Computed values

compound, symmetry, case, theory, remark, result, measured
Sr₃Hf₃Al₁₆, "C2/m, #12", "biaxial ε_∥ = -3%, (001) plane", rSCAN, -, density of states within about 0.4 eV of the Fermi energy 0.333 states/eV per atom, -
InAlP₂, "P-4m2, #115", -, rVV10, -, cell volume per atom 24 Å^3/atom, -
HfMoSi₄, "Cmme, #67", -, PET-OMAD-S (machine-learned potential), without LO-TO splitting, highest phonon wavenumber at q = 0 (without LO–TO splitting) 365 1/cm, -
Cu₅NiSn₂, "Amm2, #38", 10 GPa, PBEsol, -, cell volume per atom 13 Å^3/atom, -
Bi₃SbSe₆, -, "atomically thin sheet, +2% in-plane uniaxial strain perpendicular to the shortest lattice vector", LDA, -, electron affinity (EA) 5.4 eV, -
BiS₂, "C2/m, #12", -, PBE+D3(BJ), -, theoretical E_g (direct) 1.233 eV, -
SiGe₇, "Pmm2, #25", -, LDA, doubtful: the gap is so narrow that the bands may be crossed or inverted, theoretical E_g (direct) 0.052 eV, -
AgAlTe2, I-42d, +2.25% biaxial strain in the (001) plane, SevenNet-l3i5+D3(BJ) (machine-learned potential), -, cell volume per atom 30 Å^3/atom, unstrained AgAlTe2 (I-42d): volume = 29.31 Å³/atom (diffraction)